Calculations on C4H8N2O2Se in P-1 (at 3 GPa) with r2SCAN+D3(BJ)-ATM yield an electron effective mass of 3.70 m₀.

With r2SCAN+rVV10, we obtain for cubic RbCdF3 in Pm-3m (remark: doubtful) a harmonic mean of the directional hole effective masses of 1.021 m₀.

With HSE06, we obtain for Cd4SSe2Te in #115 (-0.5% uniaxial strain parallel to [001]) a computed electronic band gap of 1.37 eV.

With CHGNet 0.3.0 (machine-learned potential), we obtain for Ge in C2/m a volume per atom of 24.8 Å3/atom. Experimentally, Ge (Fd-3m) has a volume of 22.63 Å³/atom (diffraction).

Calculations on δ-Sb2Te (+3% uniaxial strain parallel to [11-20]) with r2SCAN+D3(BJ) yield a density of electronic states g(E) within roughly 0.2 eV on either side of the Fermi level of 0.072 states/eV per atom, a strain energy of 4.586 meV per atom and a tension-positive uniaxial stress of 1.583 GPa.

With r2SCAN, we obtain for Pd3Au2Al in #65 ((001)-plane biaxial strain: -2%) a longest Pd bond length in the first coordination shell of 3.284 angstrom and an ε_zz (z normal to the (001) plane) of 3.275 %.

With HSE06, we obtain for UPd2Si2 in #139 ((001)-plane biaxial strain: +3.6%) (remark: doubtful: the cells may be in different spin or electronic states, so their differences needn't come from the stated change) a density of electronic states g(E) within roughly 0.4 eV on either side of the Fermi level of 0.361 states/eV per atom.

With PBEsol, we obtain for SrPb2Te3 in #71 a bulk modulus K of 41 GPa.

Calculations on In2BN2Sb in #156 with r2SCAN+rVV10 yield a formation enthalpy of 0.16 eV atom⁻¹.

With PBEsol, we obtain for CdMg3Te4 in #25 a bulk modulus K of 38 GPa.

With GAM, we obtain for C2Cl16Si6 in #2 (remark: doubtful) an electron effective mass of 1.60 m₀.

Calculations on SrPbW2O8 in I-4 with PBE0 yield a computed smallest valence-to-conduction band gap at the same k-point of 5.985 eV.

Calculations on SnSSe in #3 with HSE06+D3(BJ) yield a formation enthalpy of -0.41 eV atom⁻¹.

Calculations on Sc2FeGa4Sn2 in #139 (under biaxial strain of +1.5% in the (001) plane, other dimensions fixed) with r2SCAN+SOC (remark: doubtful) yield a density of electronic states g(E) within roughly 0.2 eV on either side of the Fermi level of 0.252 states/eV per atom.

With PBEsol, we obtain for Sr2SnIrO6 in #12 a magnetic moment of 0.08 μB per atom.

With HSE06, we obtain for Ba2Sr2TiGeS8 in #6 (using the Ba2Sr2PbGeS8 cell parameters) a computed smallest valence-to-conduction band gap at the same k-point of 3.306 eV.